Calculated properties

orthorhombic PdGeSb in Pbca; DFT (r2SCAN); calculated E_gap: 0.00 eV
monoclinic BiLiSi2O6 in C2/c; hybrid DFT (HSE06); calculated E_gap: 5.09 eV
orthorhombic FeGdB4 in Pbam; DFT (r2SCAN); calculated E_gap: 0.00 eV
triclinic Ga3Ca3N5 in P-1; hybrid DFT (HSE06); calculated E_gap: 2.91 eV
tetragonal Hg2AgBS4 in I-4; r²SCAN+rVV10; calculated E_gap: 0.62 eV
trigonal Ti3C2 in P-3m1; DFT (r2SCAN); calculated E_gap: 0.00 eV
cubic perovskite TiSrO3; an optimally tuned hybrid with spin-orbit coupling; calculated E_gap: 3.61 eV; vs experiment: band gap 3.2 eV (bulk)
rhombohedral Mg4GeSi in R-3m; hybrid DFT (HSE06); calculated E_gap: 0.52 eV
trigonal Cu12TaO16P3 in P3m1; r²SCANh; calculated E_gap: 1.05 eV
orthorhombic Ga2CaTe4 in Cccm; DD-r²SCANH with spin-orbit coupling; calculated E_gap: 1.03 eV
cubic LuB12 in Fm-3m; DFT (r2SCAN); calculated E_gap: 0.00 eV; vs experiment: band gap 0 eV (a metal, no gap)
CsHgScTe3 in Cmcm; r²SCAN+rVV10; calculated E_gap: 1.04 eV